According to DFT-LDA, MnFeNiO4 (Imma) has a density of electronic states g(E) within roughly 0.4 eV on either side of the Fermi level of 0.477 states/eV per atom, a spin polarization near E_F of 32.74 % and a maximum site-projected spin moment of 3.204 Bohr magnetons.

According to GGA-PBE, RuCo8Zn7Sb8 (Fm-3m) has a maximum site-projected spin moment of 0.000 Bohr magnetons.

At the SevenNet-l3i5 (machine-learned potential) level, HfSi3O8 (C222) shows a volume of 10.1 A^3/atom.

According to r²SCAN+D3(BJ), LiAsSe2 (C2/m) (remark: doubtful: it includes the strain energy of another functional's geometry) has an E_form of -0.63 eV per atom.

According to GGA-PBEsol, ScLuY2O6 (P-6m2) has a Debye temperature from elastic wave velocities of 470.5 K.

At the GGA-PBEsol level, MoWCd2O8 (P2) (-2.4% uniaxial strain along [001]) shows a distance from molybdenum to the furthest atom in its first coordination sphere of 1.895 angstrom and a mean transverse normal strain of 0.920 %.

According to HSE06@PBE, CsTlBrF2 (Imm2) has a calculated energy gap of 3.34 eV.

According to GW (G0W0@PBE), Ga4TeSe3 (P3m1) has a calculated smallest valence-to-conduction band gap at the same k-point of 1.264 eV.

According to GGA-PBE, VTiO4 (Cmmm) (+3% biaxial strain in the (001) plane, other dimensions held) has a spin polarization near E_F of 99.72 %, a maximum site-projected spin moment of 0.998 Bohr magnetons, a total energy per atom referenced to zero strain of 21.11 meV/atom and a mean biaxial stress (tension positive) of 10.27 GPa.

At the GGA-PBE level, TiLa2ZnO6 (R-3) shows an E_form of -2.98 eV per atom.

According to GGA-PBEsol, NaNbO3 (Pm-3m) has a unit-cell edge length a of 3.936 angstrom, a mass density of 4.462 g cm⁻³, a mean nearest-neighbor separation of 2.131 angstrom and a shortest Nb nearest-neighbor distance of 1.968 angstrom. In experiments on it, a = 3.91 Å (cubic, powder, HR-TEM). In experiments on NaNbO3 (orthorhombic, Pbcm), the density is 4.55 g/cm³.

At the PBE+D3(BJ) level, SnCdO2 (P4mm) (at 2 GPa) shows a relative volume change of -5.548 %.

At the HSE06 hybrid DFT level, HfVSe4 (Cmmm) shows a maximum site-projected spin moment of 1.785 Bohr magnetons.

At the GGA-PBEsol level, rorisite (CaFCl) (P4/nmm) (at 5 GPa) (remark: without LO-TO splitting) shows a top zone-centre optical mode of 366 cm⁻¹.

According to HSE06@PBE, zinc-blende ZnSe (F-43m) has a calculated energy gap of 2.11 eV. Experimentally, ZnSe (F-43m) has a band gap of 2.67 eV (zincblende).

According to GGA-PBE, GaTiLa2O6 (P4/mmm) (remark: doubtful) has a spin polarization near E_F of 64.72 %.

According to MACE-MPA-0 (machine-learned potential), In5B2Sb7 (R3m) has an E_form of 0.22 eV per atom.

At the r2SCAN meta-GGA level, Sn2CGe (Pmm2) shows a density of electronic states g(E) within roughly 0.2 eV on either side of the Fermi level of 0.283 states/eV per atom and an avg. Fermi velocity v_F of 7.977 10⁵ m/s.

According to PET-OMat-S (machine-learned potential), Au5Ga (R32) has a volume of 17.8 A^3/atom.

According to SevenNet-l3i5 (machine-learned potential), vacancy-ordered double perovskite PtK2Br6 has a volume of 32.5 A^3/atom. Experiment gives PtK2Br6 (Fm-3m) a volume of 30.80 Å³/atom (diffraction).

According to r2SCAN meta-GGA, trigonal Cs3Sb2Cl9 (P321) (remark: doubtful: it includes the strain energy of another functional's geometry) has an E_form of -1.64 eV per atom.

According to GGA-PBEsol, V3In3As8 (Pm) has a magnetization M of 0.06 μB/atom.

According to GGA-PBE, Cd2SSe (P4/mmm) (-1% biaxial strain in the (001) plane) (remark: doubtful) has a density of electronic states g(E) within roughly 0.2 eV on either side of the Fermi level of 0.093 states/eV per atom.

According to GGA-PBE, epsilon-Ag3Sn (Pmmn) (-1.5% biaxial strain in the (001) plane) has a distance from tin to the furthest atom in its first coordination sphere of 3.076 angstrom and an out-of-plane strain ε_⊥ for the (001) orientation of 2.422 %.

At the GGA-PBE level, Co3Ru3Ta2 (Pmmm) shows a unit-cell edge length a of 3.764 angstrom, a b-axis lattice constant of 3.795 angstrom, a unit-cell edge length c of 7.545 angstrom, a mass density of 12.97 g cm⁻³ and a mean nearest-neighbor separation of 2.640 angstrom.

According to HSE06 hybrid DFT, rutile HfO2 (P42/mnm) (-2% uniaxial strain along [100]) has a calculated energy gap of 5.71 eV. In experiments on HfO2 (phase not stated), the band gap is 6.0 eV (gate oxide).

According to GGA-PBE, MnLa4Mg (F-43m) has a unit-cell edge length a of 14.37 angstrom.

At the LDA (VWN) level, Mn2FeCo (P4/mmm) (-1% uniaxial strain along [001]) shows a magnetization M of 1.71 μB/atom.

At the GGA-PBEsol level, CdPbTe2 (R-3m) (-0.75% biaxial strain in the (0001) plane) shows an out-of-plane strain ε_⊥ for the (0001) orientation of 0.898 %.

According to GGA-PBE, Ga3Pt5 (Cmmm) (at 10 GPa) has a volume of 14.6 A^3/atom. As measured, Ga3Pt5 (Cmmm) at ambient pressure has a volume of 14.74 Å³/atom (diffraction).

At the DFT-LDA level, w-InN shows a volume of 15.1 A^3/atom. Experiment gives InN (P63mc) a volume of 15.39 Å³/atom (diffraction).

At the PET-OMat-S (machine-learned potential) level, bcc Ta shows a G_H of 34.41 GPa, a VRH-averaged elastic modulus E of 97.27 GPa, an elastic stiffness constant C11 of 226.3 GPa, an elastic stiffness constant C12 of 167.9 GPa and an elastic stiffness constant C44 of 38.42 GPa. In experiments on it, the shear modulus is 68.61 GPa (cubic, 298 K), the Young's modulus is 186 GPa (wire), the C11 is 267 GPa (single crystal, 300 K), the C12 is 157.4 GPa (single crystal, 300 K, adiabatic) and the C44 is 83 GPa (single crystal).